{"formula": "Sc3AlO", "sg": "Pm-3m", "xc": "GGA-PBEsol", "heat of formation [eV/atom]": -1.5}
{"formula": "Y3GeSe2", "sg": "Immm", "xc": "r²SCAN", "heat of formation [eV/atom]": -1.8}
{"formula": "Ca2MgMoO6", "sg": "P21/c", "xc": "r2SCAN+U", "heat of formation [eV/atom]": -2.9}
{"formula": "Mn17Fe13O40", "sg": "P-1", "xc": "r2SCAN+U", "heat of formation [eV/atom]": -1.9}
{"formula": "CuCr5S8", "sg": "F-43m", "xc": "r²SCAN", "heat of formation [eV/atom]": -1.0}
{"formula": "delta-germanium disulfide", "xc": "r2SCAN+rVV10", "heat of formation [eV/atom]": -0.4, "experiment": "GeS2 (P21/c): formation enthalpy = -125 kJ/mol (at 298 K, by fluorine bomb calorimetry)"}
{"formula": "Nd3GeS2", "sg": "Immm", "xc": "r²SCAN", "heat of formation [eV/atom]": -1.9}
{"formula": "Y2HfO2N2", "sg": "Pbam", "xc": "r²SCAN", "heat of formation [eV/atom]": -2.8}